Simulation summary

Calculations on CrFe3 (space group Pm-3n) with MS-B86bl (remark: doubtful) yield an enthalpy of formation of 0.05 eV per atom. With HSE06, we obtain for Ni5In3 (space group Cmmm) (+0.8% biaxial strain in the (010) plane) (remark: doubtful: the k-mesh, or the interpolation on it, may be too coarse) a density of states within about 0.2 eV of the Fermi energy of 0.407 states/eV per atom. With HSE06, we obtain for ZnHg2S2Se (space group Cmc21) (lattice fixed to that of CdHg2S2Se) a calculated energy gap of 0.83 eV. Calculations on rhombohedral silver bismuth diselenide (at 3 GPa) with r2SCAN yield an energy at which optical absorption first reaches 10 per micrometre of 1.620 eV, a R at 589 nm of 59.62 %, a refractive index at 589 nm of 6.935, a k at 589 nm of 2.396, a refractive index at 193 nm of 1.039 and a k at 193 nm of 1.544. Calculations on Lu3CuO6 (space group P-1) (+1.5% uniaxial strain parallel to [010]) with PBEsol yield a V/N of 12.2 Å³/atom. With r2SCAN+rVV10, we obtain for LiLa2FeO6 (space group R-3) (-3% equibiaxial strain in (11-20), other strain components zero) (remark: not the ground state) a magnetic moment of 0.30 μB/atom. Calculations on HfAl3C2N2 (space group C2/m) with HSE06 yield a calculated energy gap of 0.00 eV. With PBEsol, we obtain for L21 MnCo2Sn a unit-cell parameter a of 5.900 angstrom, a mass per unit volume of 9.426 g cm⁻³, an average nearest-neighbor distance ⟨dNN⟩ of 2.555 angstrom, a shortest bond length from Mn to its first coordination sphere of 2.555 angstrom and a longest Mn–X distance (X = first-shell neighbor) of 2.555 angstrom. In the lab, it shows a = 6 Å (L2_1 full Heusler). With PBEsol+DMFT, we obtain for Mn2Rh3Bi (space group P-3m1) a highest long-lived on-site d-electron moment in the paramagnetic (PM) phase of 3.963 μ_B and a highest instantaneous on-site magnetic moment of the d electrons of 4.059 μ_B. With rVV10, we obtain for C10H9NO2 (space group P21) (at 1 GPa) (remark: without LO-TO splitting) a highest phonon wavenumber at q = 0 (without LO–TO splitting) of 3139 cm⁻¹. With r2SCAN, we obtain for HfFe2Al (space group Fm-3m) (-1% uniaxial strain parallel to [110]) a V/N of 14.4 Å³/atom. With LDA, we obtain for 4H-metallic silver (space group P63/mmc) (-2% uniaxial strain parallel to [11-20]) a V/N of 16.0 Å³/atom. In the lab, unstrained Ag (P63/mmc) shows a volume of 18.04 Å³/atom (diffraction).